Formula	Space group	System	Functional	Remark	Result	lab value
Sn3CSi6	Cm	-	r2SCAN	-	highest zone-center phonon frequency of the computed cell 706.6 cm⁻¹	-
InAl2P2As	Imm2	-	PET-OMat-S+D3(BJ) (machine-learned potential)	without LO-TO splitting	highest optical phonon frequency at Γ 438 cm⁻¹	-
intermetallic TaMo$_5$Rh$_2$	P$\bar{4}$m2, tetragonal	-	MACE-MPA-0 (machine-learned potential)	-	Hill shear modulus 76.81 GPa; VRH-averaged elastic modulus E 210.1 GPa; second-order elastic constant C$_{11}$ 436.0 GPa; second-order elastic constant C$_{12}$ 197.8 GPa; second-order elastic constant C$_{13}$ 178.3 GPa; second-order elastic constant C$_{33}$ 398.1 GPa	-
MoV2TaC4	Pmm2	-	r2SCAN	-	formation enthalpy -0.4 eV atom⁻¹	-
intermetallic NbRhIr$_2$	P4/mmm, tetragonal	-	PBEsol	-	Debye temperature from elastic constants 473.4 K	-
intermetallic Zr$_2$ZnGa$_3$	R$\bar{3}$m, rhombohedral	-	r2SCAN	-	phonon-limited basal-plane resistivity at 300 K 29.03 μΩ·cm; c-axis ρ$_e$-ph at 300 K 33.77 μΩ·cm; total EPC strength λ 0.166; mean free path l$_e$ of conduction electrons at 300 K 8.002 nm	-
SnGe$_8$Si$_3$	P3m1, trigonal	-	optB88-vdW	-	frequency of the lowest Γ-point optical mode (negative values denote imaginary frequencies) 38.72 cm⁻¹	-
intermetallic PdNi$_2$Al	P4/mmm, tetragonal	-	AM05+SOC	-	DOS within ~0.2 eV of E$_F$ 0.950 states/eV per atom; largest on-site spin moment 0.285 Bohr magnetons; maximum absolute local orbital moment 0.020 Bohr magnetons	-
gallium aluminum nitride Ga$_2$Al$_3$N$_5$	R3m, rhombohedral	-	r2SCAN	-	length of lattice vector a 3.126 Å; c lattice constant 38.30 Å; D$_{calc}$ 4.463 g/cm3; avg. NN distance r$_{NN}$ 1.899 Å	-
beryllium mercury sulfide BeHg$_3$S$_4$	I$\bar{4}$2m, tetragonal	-	r2SCAN	-	m$_h$* (harmonic average over directions) 0.239 m_0	-
potassium tin phosphide KSnP	R3m, rhombohedral	-	LDA	-	calculated smallest direct gap 0.747 eV	-
zinc blende gallium antimonide	F$\bar{4}$3m, cubic	at 3 gigapascals	PBEsol	-	ν (Hill average) 0.287; speed of sound (longitudinal, polycrystalline) 4.344 km s⁻¹; shear sound speed (polycrystalline) 2.373 km s⁻¹; Debye temperature from elastic constants 262.2 K	GaSb (F-43m): Debye temperature = 269 K (from the low-temperature elastic constants, on a single crystal); GaSb (F-43m) at ambient pressure: longitudinal speed of sound = 4.3 km/s, transverse speed of sound = 2.52 km/s; GaSb (sphalerite, F-43m) at ambient pressure: Poisson's ratio = 0.3